DFT results

[DFT (PBEsol)] fcc metallic rhodium, at a pressure of 6 GPa: cell length a = 3.759 Å, mass density = 12.87 g/cm3, average nearest-neighbor distance ⟨dNN⟩ = 2.658 Å, shortest bond length from Rh to its first coordination sphere = 2.658 Å, longest Rh bond length in the first coordination shell = 2.658 Å, volume change = -1.907 %; vs measured: Rh (Fm-3m) at ambient pressure: density 12500 kg/m³ (293 K); Rh (fcc, Fm-3m) at ambient pressure: a = 3.79 Å
[PBE+D3] germanium(II) sulfide, 2D slab, -1.5% uniaxial strain along the shortest lattice vector: E_vac − E_CBM = 3.36 eV
[WC] CsCl-type AuZn (remark: doubtful): average band velocity magnitude at EF = 15.18 10⁵ m/s
[DFT (PBE)] zirconium cobalt aluminum antimonide (Zr6CoAlSb) (space group #189): density of electronic states g(E) within roughly 0.4 eV on either side of the Fermi level = 0.918 states/eV per atom
[DFT (PBEsol)] scandium cobalt telluride (Sc6CoTe2) (space group #189), under uniaxial strain of -0.5% in the [0001] direction: cell length a = 7.662 Å, cell parameter along the c axis = 3.678 Å, mass density = 5.185 g/cm3, average nearest-neighbor distance ⟨dNN⟩ = 2.806 Å, shortest bond length from Co to its first coordination sphere = 2.577 Å, longest Co bond length in the first coordination shell = 2.577 Å; vs measured: unstrained Sc6CoTe2 (P-62m): a = 7.718 Å (polycrystal, 295 K, powder X-ray diffraction)
[rev-vdW-DF2] BN (space group P-6m2): density of electronic states g(E) within roughly 0.2 eV on either side of the Fermi level = 0.219 states/eV per atom, average band velocity magnitude at EF = 8.601 10⁵ m/s, ΔE (vs. P63/mmc phase) = 2533 meV atom⁻¹
[DFT-LDA] titania-II (remark: without LO-TO splitting): highest-frequency Γ mode without LO–TO splitting = 834 cm^-1; vs measured: TiO2 (rutile, P42/mnm): highest zone-centre phonon 826 cm⁻¹ (Raman)
[HSE06 hybrid DFT] MnClI, 2D slab (remark: not the ground state): calculated VBM–CBM gap = 3.04 eV
[PBE0@PBE] Bi2TeSe (space group #156), under uniaxial strain of -1.5% in the [1-100] direction (remark: doubtful: the step to a band edge, which was taken from another method's bands, may not hold here): calculated VBM–CBM gap = 0.87 eV
[PBEsol+D3(BJ)] Sr3AsBi (space group #221): Hill shear modulus = 22.54 GPa, Young's modulus (Voigt–Reuss–Hill average) = 55.30 GPa, elastic constant C11 = 94.26 GPa, elastic constant C12 = 3.44 GPa, elastic constant C44 = 13.53 GPa, polycrystalline Poisson's ratio ν (Hill average) = 0.227
[DFT (PBEsol)] Co3PdMn2 intermetallic (space group #156), under +4.5% shear between [0001] and [11-20]: total magnetic moment per atom = 0.88 μB/atom
[PET-OMAD-S (machine-learned potential)] Hf6CN3 (space group #6), +0.75% (100) biaxial strain: V/N = 14.0 A^3/atom
[DFT-LDA] AlB2-type TaB2 (space group P6/mmm): lowest ω_opt(Γ) (< 0 if imaginary) = 417.5 cm^-1
[PBE+D3(BJ)] tantalum molybdenum rhenium sulfide (TaMo2ReS8) (space group #25): E_f = -1.01 eV per atom
[DFT (PBEsol)] scandium indium aluminum nitride (ScInAlN3) (space group #156), in the ScGaAlN3 lattice (remark: without LO-TO splitting): highest-frequency Γ mode without LO–TO splitting = 746 cm^-1
[DFT (PBE)] nickel titanium fluoride (NiTiF6) (space group #225), in the NiZrF6 lattice: average nearest-neighbor distance ⟨dNN⟩ = 1.948 Å, Ti-site bond length averaged over the 6 nearest neighbours = 1.925 Å